Simulation summary

Within r²SCAN+U, Li2CoTeO6 (space group P1) is found to have an enthalpy of formation of -1.51 eV/atom.

Within DFT (r2SCAN), monoclinic NeV2S4 (space group #12) is found to have a ρ of 2.55 g/cm^3, an energy relative to the most stable decomposition products of 42 meV atom⁻¹ and a cohesive energy Ec of 3.89 eV/atom.

monoclinic cobalt iodide (space group #5) was studied in r²SCAN+U, where its ρ equals 2.54 g/cm^3. In the lab, CoI2 (P-3m1) shows a density of 5.68 g/cm³ (288 to 298 K).

rhombohedral NiFeO3H (space group #160) was studied in r²SCAN+U+rVV10, where its volume equals 9.3 A^3/atom.

Within r²SCAN+rVV10, cubic nickel ditelluride (space group #205) is found to have a ρ of 8.11 g/cm^3, an energy relative to the most stable decomposition products of 61 meV atom⁻¹, a cohesive energy Ec of 3.49 eV/atom and a density of states at the Fermi level of 0.40 per eV per atom. Experimentally, NiTe2 (melonite, P-3m1) has a density of 7.575 g/cm³ (X-ray density).

cubic SnIrTa (space group #216) was studied in DFT (r2SCAN), where its calculated lowest direct bandgap equals 1.86 eV. Experiment gives it a smallest direct gap of 2.4 eV (powder, diffuse reflectance).

Within DFT (r2SCAN), Li2NiBr4 (space group Cmmm) is found to have an enthalpy of formation of -1.29 eV/atom.

Within DFT (r2SCAN), orthorhombic Na2CsH3 (space group #71) is found to have a volume of 19.6 A^3/atom.

Within hybrid DFT (HSE06), tetragonal SnCs2I2Br4 (space group #136) is found to have a calculated band-gap energy of 1.59 eV. Measurements on SnCs2I2Br4 (alloy, Fm-3m) find a band gap of 1.63 eV (film, from diffuse reflectance spectra).

β-Li3N (space group P63/mmc) (temperature: 300, doping: 21) was studied in a constant relaxation time in r²SCAN, where its p-type Seebeck coefficient S (CRTA, p = 10²¹ cm⁻³, T = 300 K) equals 90 μV K⁻¹.

Within DFT (PBE), WS2 (space group P-3m1) is found to have a magnetic moment per atom of 0.00 μB/atom.

orthorhombic CuBaLi3Se3 (space group #51) was studied in r²SCAN+rVV10, where its Debye sound velocity equals 2.67 km s⁻¹, its longitudinal sound velocity along the fastest direction equals 4.63 km s⁻¹, its min. single-crystal sound speed (all directions) equals 2.20 km s⁻¹, its characteristic acoustic impedance of the polycrystalline material equals 19.9 MRayl and its Cahill–Watson–Pohl κL,min at T = 300 K equals 0.64 W m-1 K-1.